Calculated properties

Al2La3MnO9 in P4/mmm by PET-OMat-S (machine-learned potential) → incompressibility 171 GPa
Al6As3P2Sb in Cm by PET-OMAD-S (machine-learned potential) → lowest optical phonon frequency at Γ (imaginary shown as negative) 57.53 cm⁻¹
GaInN3Sc in C2/c by GGA-PBE → conduction-band effective mass 0.18 m_0
WC2SiO8 in P3 by rev-vdW-DF2 → theoretical E_g 0.00 eV
Te5Tl2 in I4/m by PET-OMat-S (machine-learned potential) (remark: without LO-TO splitting) → highest-frequency Γ mode without LO–TO splitting 143 cm⁻¹
LiAsO2 in P4mm by rev-vdW-DF2 (remark: doubtful) → hole conductivity effective mass (directional harmonic mean) 1.125 m_0
Ga2O5Zn2 in P6_3/mmc, on the lattice of Zn2In2O5 by GGA-PBEsol → average distance from each atom to its closest neighbor 2.051 Å, mean radius of the first coordination shell around the gallium site 2.108 Å
ordered W0.5Mo0.5O3 in Imma, +1.2% uniaxial strain along [001] by DFT-LDA → distance from tungsten to the furthest atom in its first coordination sphere 1.889 Å, mean lateral strain ε_lat -0.212 %
manganese gallate in Fd-3m by GGA-PBEsol (remark: not the ground state) → V/N 10.7 A^3/atom
ordered In0.5Ga0.5Sb0.5As0.5 in R3m by GGA-PBE → density of states at the Fermi energy 0.103 states/eV per atom
Sr2TiTaO6 in P4/mmm by GGA-PBEsol → near-Fermi-level density of states (DOS, window half-width ≈ 0.2 eV) 0.191 states/eV per atom
In2AsN in P-4m2, -2% biaxial strain in the (001) plane by PET-MAD-S 1.6 (machine-learned potential) → V/N 21.0 A^3/atom
YZnGaO4 in R3m by GGA-PBE → incompressibility 146 GPa
Cu5W in P6_322 by r2SCAN meta-GGA → V/N 12.4 A^3/atom
La2O9Sn3Sr in P-3m1, at 10 GPa by PET-OMat-S (machine-learned potential) → V/N 13.9 A^3/atom
rock-salt sodium chloride in Fm-3m, on the lattice of AgCl by MACE-MPA-0 (machine-learned potential) → longitudinal acoustic velocity (polycrystalline average) 4.603 km s⁻¹, polycrystalline transverse sound velocity 2.672 km s⁻¹, θ_D^el 313.8 K; vs expt.: unstrained NaCl (Fm-3m): longitudinal speed of sound 4.666 km/s (isotropic speed), Debye temperature 320 K (calorimetric, limit T to 0 K); unstrained NaCl (halite, Fm-3m): transverse speed of sound 2630 m/s
ordered FeSe0.5Te0.5 in P4mm, -1.2% biaxial strain in the (001) plane by DFT-LDA → V/N 18.0 A^3/atom
MoNbS4 in P-6m2, +1.5% uniaxial strain along [11-20], other dimensions held by PBE+D3(BJ) → average distance from each atom to its closest neighbor 2.431 Å, shortest Nb–X distance (X in the first shell) 2.449 Å, distance from niobium to the furthest atom in its first coordination sphere 2.456 Å
LaLuS3 in P2_1/m by MACE-MPA-0+D3(BJ) (machine-learned potential) → arithmetic mean of the Voigt and Reuss shear moduli 25.04 GPa, aggregate Young's modulus Y (VRH) 65.30 GPa, Voigt-Reuss-Hill Poisson ratio ν_VRH 0.304, longitudinal acoustic velocity (polycrystalline average) 4.010 km s⁻¹, polycrystalline transverse sound velocity 2.129 km s⁻¹, θ_D^el 243.4 K
CoFeGeSi in P2_1 by GGA-PBE → net spin moment 0.26 μB/atom
α-titanium in P6_3/mmc by GFN1-xTB (tight binding) → V/N 18.3 A^3/atom; vs expt.: volume 17.66 Å³/atom (diffraction)
BiGe2SbTe5 in P1 by GGA-PBEsol → cell parameter a 6.097 Å, b 7.357 Å, unit-cell parameter c 7.360 Å, ρ 6.677 g/cc, average distance from each atom to its closest neighbor 2.856 Å
CuPt in P4/mmm, at 3 GPa by GGA-PBE → average Fermi velocity 4.160 10⁵ m/s
ordered ZnS0.4Te0.6 in R3m, -2.25% uniaxial strain along [1-100], other dimensions held by PET-OMAD-S (machine-learned potential) → E(ε) − E(0) 3.725 meV per atom, σ_uniaxial (tensile > 0) -2.239 GPa